- Cu2O (Pn-3m), neutral Cu vacancy, 24-atom cell, O-rich: DFT-r2SCAN E_f -0.05 eV
- ZrSSe (P-3m1, #164), sheet, number of layers: 4: rev-vdW-DF2 mean NN distance 2.607 Å, height difference Δz between the highest and lowest atoms 21.01 Å, avg. interlayer spacing 5.967 Å
- InN (F-43m, #216), (110)-oriented surface, thickness t = 8.8 Å: DFT (LDA) surface energy per unit area 1.65 J/m^2
- rock-salt PbSe (Fm-3m): DFT-r2SCAN average volume per atom 29.5 Å3/atom; vs measured: volume = 28.45 Å³/atom (120 K, diffraction)
- Ti2RuAl (P4/mmm): DFT-PBE mean density of states in a window of roughly ±0.2 eV centred on E_F 0.950 states/eV per atom, average electron speed at the Fermi level 2.279 10⁵ m/s
- AgAl3 (Pm-3m, #221), (111)-oriented surface, thickness t = 7.0 Å: DFT-PBE workfunction 4.13 eV
- NbTaAsP (Cm, #8), Si atom occupying a P lattice site (next to 2 Nb and 4 Ta), doped with 16.7% silicon: DFT-PBE unit cell dimension a 12.01 Å, b 3.417 Å, lattice parameter c 6.855 Å, mean distance between the dopant and its 6 nearest neighbours 2.576 Å, ΔV/V (per-atom volumes) 0.405 %
- Mo3Ag (P2/m), neutral N interstitial, 24-atom cell, Mo-rich: DFT (LDA) (remark: doubtful: it includes the strain energy of another functional's geometry) E_f -1.54 eV
- SnCd2Li4GeS8 (Pm, #6): DFT-PBE (remark: doubtful: it includes the strain energy of another functional's geometry) mixing energy relative to Li2CdSnS4 and Li2CdGeS4 in the Pmn21 structure 2.022 meV per atom
- WSSe (R3m, #160), sheet, 1 layer thick: PBE+D3(BJ) cleavage energy E_cl 0.59 J/m^2
- diamond cubic Si (Fd-3m): DFT-HSE06 calculated widest band gap in the vicinity of the Fermi level 1.282 eV, calculated energy gap between occupied and unoccupied states 1.282 eV; vs measured: band gap = 1.12 eV (adamantine, 300 K)
- IrSi2, (111) film, about 10 Å thick: BLYP mean density of states in a window of roughly ±0.2 eV centred on E_F 0.607 states/eV per atom
- ZrHfCa2S6 (R3, #146), neutral native Ca interstitial, supercell size: 30 atoms: HSE06@PBE calculated widest band gap in the vicinity of the Fermi level 2.225 eV, calculated energy gap between occupied and unoccupied states 0.349 eV
- Ag2Au3Pt5 (P1, #1): PET-OMat-S (machine-learned potential) formation energy from the elements 0.02 eV atom⁻¹
- ordered PbSe0.5Te0.5 (R-3m, #166), (11-20)-oriented surface, thickness t = 4.4 Å: DFT-PBEsol surface energy per unit area 0.27 J/m^2
- MoTiP2 (Imm2, #44): DFT-PBE compression modulus 178 GPa
- BiSbSeTe2 (C2/m, #12), sheet, 1 layer thick: PBE+D3(BJ) mean NN distance 2.985 Å, height difference Δz between the highest and lowest atoms 7.194 Å, unit cell dimension a 4.217 Å, b 7.314 Å
- Ga2S2Te (I41md): DFT-PBE average volume per atom 27.0 Å3/atom
- CuAl2 (P-3m1, #164), (0001)-oriented surface, thickness t = 12.4 Å: optB88-vdW calculated bandgap 0.00 eV; vs measured: bulk CuAl2 (CuAl2 type, I4/mcm): band gap = 0 eV (a metal, no gap)
- Ni3Te2 (P2_1/m, #11): DFT-r2SCAN formation energy from the elements -0.15 eV atom⁻¹
- 2H-NbS2, sheet, number of layers: 2: rVV10 workfunction 6.23 eV
- SnHfO4 (Pmn2_1, #31): SCAN (remark: doubtful: it includes the strain energy of another functional's geometry) formation energy from the elements -2.88 eV atom⁻¹
- ZnCu (R-3m, #166), (10-10)-oriented surface, thickness t = 5.3 Å: DFT-PBEsol (remark: doubtful) mean density of states in a window of roughly ±0.2 eV centred on E_F 0.350 states/eV per atom
- Cd3ZnSe2Te2 (P3m1), Ga substituting for Zn, 1 in 4: PBE+D4 (remark: doubtful: the moment doesn't fit the electron count, so bands are partly filled on this k-mesh) total magnetic moment per cell 0.653 μ_B, largest local spin magnetic moment μ_spin 0.152 μ_B
- Se (P3_121, #152), P at a substitutional site, -0.8% biaxial strain in the (0001) plane, 1/27 doping: DFT-r2SCAN calculated energy gap between occupied and unoccupied states 0.000 eV
- PtCoSi4 (P4/mmm, #123): DFT-PBEsol mean density of states in a window of roughly ±0.4 eV centred on E_F 0.237 states/eV per atom
- KF (Fm-3m), (001) surface, 8.1 Å film: DFT-PBEsol VBM depth below vacuum 6.08 eV; vs measured: KF (Fm-3m): ionisation energy = 10.44 eV (photoelectric threshold)
- Zn2CdMg7S6Se4 (P1, #1): DFT-r2SCAN formation energy from the elements -1.35 eV atom⁻¹
- KSbSe2 (P2/c, #13), (001)-oriented surface, thickness t = 12.5 Å: DFT-r2SCAN electron affinity χ 3.64 eV
- NiCoFe2B2 (Fmm2, #42): DFT-PBE mean density of states in a window of roughly ±0.2 eV centred on E_F 0.930 states/eV per atom, spin polarisation near the Fermi level -35.59 %, largest local spin magnetic moment μ_spin 1.899 μ_B
- GaHf (P-6m2, #187), (11-20)-oriented surface, thickness t = 6.2 Å: RPBE mean density of states in a window of roughly ±0.2 eV centred on E_F 0.640 states/eV per atom
- ZrSi2-type HfSi2, (100)-oriented surface, thickness t = 5.5 Å: DFT-PBEsol workfunction 4.60 eV; vs measured: HfSi2 (Cmcm): work function = 4.51 eV (298 K)